Calculated properties

| crystal | space group | theory | result | measured |
|---|---|---|---|---|
| Mg2Pb intermetallic | Pnma | HSE06 | computed band gap 0.00 eV | - |
| LaMoB3 | P21/m | r²SCAN | interband ε2 (3 eV) 16; interband ε2 (5 eV) 10 | - |
| C4H18N2O9P2Zn | P-1 | r2SCAN+rVV10 | volume 8.5 Å³/atom | volume = 8.90 Å³/atom (295 K, diffraction) |
| Al2MgSiN4 | I-42m | r²SCAN | mean Bader charge (Mg) 1.69 e; mean Bader charge (Al) 2.48 e; mean Bader charge (Si) 3.15 e; mean Bader charge (N) -2.45 e | - |